Calculated properties

At the EAM (force field) level, FeCo$_2$Ni [P4/mmm] shows a bulk modulus B of 161 GPa.
According to DFT-PBEsol, magnesium germanium nitride [P3m1] has a bulk modulus B of 139 GPa.
At the PET-OMat-S (machine-learned potential) level, Sc4Ga3N7 [C2/m] shows a bulk modulus B of 186 GPa.
At the DFT-PBE level, Zn$_4$InScO$_7$ [P6$_3$/mmc] shows a bulk modulus B of 134 GPa.
At the PET-MAD-S 1.6+D3(BJ) (machine-learned potential) level, TiGeSi$_4$N$_8$ [F$\bar{4}$3m] shows a bulk modulus B of 268 GPa.
At the DFT-PBEsol level, lonsdaleite (carbon) shows a bulk modulus B of 454 GPa. In experiments on C (diamond, Fd-3m), the bulk modulus is 442 GPa (ultrasonic measurement).
At the DFT-PBE level, PdNi$_3$ [Cmmm] shows a bulk modulus B of 184 GPa.
At the MACE-MPA-0 (machine-learned potential) level, Nb$_2$Se$_5$ [Pbam] shows a bulk modulus B of 7 GPa.
According to DFT-PBEsol, TiNbAl$_6$ [P4/mmm] has a bulk modulus B of 122 GPa.
According to Stillinger-Weber (force field), Zn$_6$S$_2$Se$_3$Te [P3m1] has a bulk modulus B of 87 GPa.
According to DFT-PBEsol, ordered Sn$_{0.25}$Ge$_{0.75}$Te [R$\bar{3}$m] has a bulk modulus B of 53 GPa. In the lab, Sn0.25Ge0.75Te (alloy, R3m) shows a bulk modulus of 34 GPa (resonant ultrasound spectroscopy at room temperature).
According to DFT (LDA), ordered AlP$_{0.75}$As$_{0.25}$ [Amm2] has a bulk modulus B of 85 GPa.
At the DFT-PBEsol level, 2H-aluminum phosphide shows a bulk modulus B of 87 GPa. As measured, AlP (F-43m) has a bulk modulus of 95 GPa.
According to MACE-MPA-0 (machine-learned potential), Ti3PtPd2Ge3 [Amm2] has a bulk modulus B of 155 GPa.
According to SevenNet-0 (machine-learned potential), Li6CdGa5 [P3m1] has a bulk modulus B of 35 GPa.
According to DFT-r2SCAN, AgZn [R$\bar{3}$m] has a bulk modulus B of 104 GPa.